Computed values

Within MACE-MPA-0 (machine-learned potential), SnY4SbS2 (space group P2/m, No. 10) (-1.6% (010) biaxial strain) is found to have an atomic volume of 25.1 Å3/atom.

Within r²SCAN, KWOsO6 (space group P312) is found to have an atomic volume of 15.5 Å3/atom.

CsHTe (space group P21/m, No. 11) was studied in r²SCAN, where its atomic volume equals 39.8 Å3/atom.

Within r2SCAN+D3(BJ), KrF3 (space group P21/c) (at 1 GPa) is found to have an atomic volume of 15.3 Å3/atom.

C4H6N4O3Se2 (space group P-1) (-2.4% biaxial strain in the (100) plane) was studied in r2SCAN+D3(BJ), where its atomic volume equals 10.9 Å3/atom.

In experiments on PtZnF6 (R-3), the volume is 12.37 Å³/atom (diffraction). PtZnF6 (space group P-31c, No. 163) was studied in GGA-PBEsol, where its atomic volume equals 12.2 Å3/atom.

Within r²SCAN, CuCo6Ti5 (space group Immm, No. 71) (uniaxial strain ε = +3% along [001]) is found to have an atomic volume of 12.5 Å3/atom.

Experiment gives Nb (Im-3m) a volume of 18.07 Å³/atom (diffraction). Within PET-MAD-S 1.6 (machine-learned potential), Nb (space group Cccm) is found to have an atomic volume of 18.5 Å3/atom.

CdMg5 (space group P-62m) was studied in BEEF-vdW, where its atomic volume equals 22.5 Å3/atom.

Zn3Ni2CoIr3Y6 (space group Imm2, No. 44) (uniaxial strain ε = -1.5% along [001]) was studied in PET-MAD-S 1.6 (machine-learned potential), where its atomic volume equals 19.0 Å3/atom.

FeIrLuB2 (space group I-4m2, No. 119) was studied in HSE, where its atomic volume equals 12.9 Å3/atom.

Within SevenNet-0 (machine-learned potential), La5BaSe8 (space group I-4, No. 82) is found to have an atomic volume of 27.9 Å3/atom.

Al5IrNiCo2Ru (space group Amm2, No. 38) was studied in MACE-MPA-0 (machine-learned potential), where its atomic volume equals 12.6 Å3/atom.

Within r²SCAN, Pt5PdCo6 (space group Immm) (+0.8% biaxial strain in the (001) plane) is found to have an atomic volume of 13.4 Å3/atom.

Ge2BiSc3Te8 (space group Pm, No. 6) (uniaxial strain ε = +1% along [010]) was studied in r2SCAN+rVV10, where its atomic volume equals 30.6 Å3/atom.

Within LDA, LaSH (space group P-6m2, No. 187) (at 3 GPa) is found to have an atomic volume of 16.7 Å3/atom.

AlGa2B2As5 (space group Cm, No. 8) was studied in r²SCAN, where its atomic volume equals 18.8 Å3/atom.

Within MACE-MPA-0 (machine-learned potential), AlRuSr2O6 (space group Fm-3m, No. 225) (remark: not the ground state) is found to have an atomic volume of 11.8 Å3/atom.

When C6H6N2OS2 (P21) is measured, the volume is 11.79 Å³/atom (203 K, diffraction). C6H6N2OS2 (space group P21, No. 4) was studied in PBEsol+D3(BJ), where its atomic volume equals 10.6 Å3/atom.

Experiment gives NiS2 (Pa-3) a volume of 15.24 Å³/atom (135 K, diffraction). NiS2 (space group Pnnm) was studied in mBEEF, where its atomic volume equals 15.0 Å3/atom.

Measurements on PdSe2 (Pbca) find a volume of 21.20 Å³/atom (diffraction). Within r2SCAN+SOC, 1T-PdSe2 (space group P-3m1) is found to have an atomic volume of 20.5 Å3/atom.

In the lab, unstrained InGaO3 (P63/mmc) shows a volume of 11.42 Å³/atom (diffraction). InGaO3 (space group P61) (-2% uniaxial strain along [0001]) was studied in PET-MAD-S 1.6 (machine-learned potential), where its atomic volume equals 15.6 Å3/atom.

Within r²SCAN, As3Al2N3P2 (space group Cm) is found to have an atomic volume of 17.0 Å3/atom.

In experiments on CrGa (R-3m), the volume is 13.78 Å³/atom (diffraction). CrGa (space group Pm-3m) was studied in MACE-MPA-0 (machine-learned potential), where its atomic volume equals 14.5 Å3/atom.